According to PBEsol, orthorhombic Sb2V2P3Cl3 (Pmm2) has a density ρ of 4.200 g cm⁻³, an average distance from each atom to its closest neighbor of 2.377 Å, a lattice constant a of 3.393 Å, a length of lattice vector b of 9.031 Å, a length of lattice vector c of 7.027 Å and an average distance from the V site to its 5 nearest neighbors of 2.323 Å. At the PBE level, rocksalt PbTe (Fm-3m) (uniaxial [001] strain of +1%) shows a density ρ of 7.775 g cm⁻³, an average distance from each atom to its closest neighbor of 3.283 Å, a smallest first-neighbour distance of tellurium of 3.283 Å, a longest Te–X distance (X = first-shell neighbor) of 3.317 Å and an average lateral strain of -0.053 %. In the lab, unstrained PbTe (altaite, Fm-3m) shows a density of 8.16 g/cm³ (293 K). At the PBEsol level, cubic Al3GaN4 (Pm-3m) (+0.75% (001) biaxial strain) shows a density ρ of 4.954 g cm⁻³, an average distance from each atom to its closest neighbor of 2.035 Å, a smallest first-neighbour distance of nitrogen of 2.035 Å, a longest N–X distance (X = first-shell neighbor) of 2.063 Å and a strain along the (001) plane normal of -0.598 %. At the PBEsol level, zinc-blende GaSb (F-43m) (-2% biaxial strain in the (001) plane) shows a density ρ of 5.697 g cm⁻³, an average distance from each atom to its closest neighbor of 2.628 Å, a smallest first-neighbour distance of antimony of 2.628 Å, a longest Sb–X distance (X = first-shell neighbor) of 2.628 Å and a strain along the (001) plane normal of 1.828 %. As measured, unstrained GaSb (F-43m) has a density of 5.619 g/cm³ (single crystal, 293 K). At the rev-vdW-DF2 level, trigonal Sn2STe3 (P3m1) shows a density ρ of 6.024 g cm⁻³, an average distance from each atom to its closest neighbor of 2.920 Å, a lattice constant a of 4.029 Å, a length of lattice vector c of 12.79 Å and an average distance from the Sn site to its 6 nearest neighbors of 3.058 Å. According to LDA, phenacite-type Ge3N4 has a density ρ of 5.356 g cm⁻³, an average distance from each atom to its closest neighbor of 1.825 Å, a lattice constant a of 8.001 Å, a length of lattice vector c of 3.064 Å and an average distance from the Ge site to its 4 nearest neighbors of 1.829 Å. Experiment gives Ge3N4 (P63/m) a = 8.032 Å (powder diffraction). Experiment gives Ge3N4 (phase not stated) a density of 5.25 g/cm³ (300 K). According to rev-vdW-DF2, trigonal TiSi2C2Sn (P3m1) has a density ρ of 4.758 g cm⁻³, an average distance from each atom to its closest neighbor of 2.076 Å, a lattice constant a of 3.102 Å, a length of lattice vector c of 20.67 Å and a mean distance between the Ti site and its first-shell neighbors of 2.673 Å. At the PBEsol level, rocksalt VC (-1.6% (001) biaxial strain) shows a density ρ of 6.094 g cm⁻³, an average distance from each atom to its closest neighbor of 2.031 Å, a smallest first-neighbour distance of carbon of 2.031 Å, a longest C–X distance (X = first-shell neighbor) of 2.078 Å and a strain along the (001) plane normal of 0.670 %. As measured, unstrained VC (Fm-3m) has a density of 5.77 g/cm³ (specific gravity). According to PBE, Zr3HfO8 (Amm2) has a density ρ of 6.986 g cm⁻³, an average distance from each atom to its closest neighbor of 2.076 Å, a lattice constant a of 3.617 Å, a length of lattice vector b of 7.232 Å, a length of lattice vector c of 10.54 Å and an average distance from the Hf site to its 4 nearest neighbors of 2.072 Å. At the PBE level, rhombohedral VTaGe2 (R-3m) shows a density ρ of 9.129 g cm⁻³, an average distance from each atom to its closest neighbor of 2.554 Å, a lattice constant a of 3.672 Å, a length of lattice vector c of 17.62 Å and an average distance from the Ge site to its 6 nearest neighbors of 2.580 Å. At the PBEsol level, tetragonal Sr2HfCrO6 (P4/mmm) shows a density ρ of 6.698 g cm⁻³, an average distance from each atom to its closest neighbor of 2.092 Å, a lattice constant a of 3.984 Å, a length of lattice vector c of 7.835 Å and an average distance from the Hf site to its 6 nearest neighbors of 2.016 Å. According to PBEsol, monoclinic VCuI2H (P2/m) has a density ρ of 5.994 g cm⁻³, an average distance from each atom to its closest neighbor of 2.356 Å, a lattice constant a of 3.712 Å, a length of lattice vector b of 3.711 Å, a length of lattice vector c of 7.577 Å and an interaxial angle β in the conventional cell of 101.4 deg.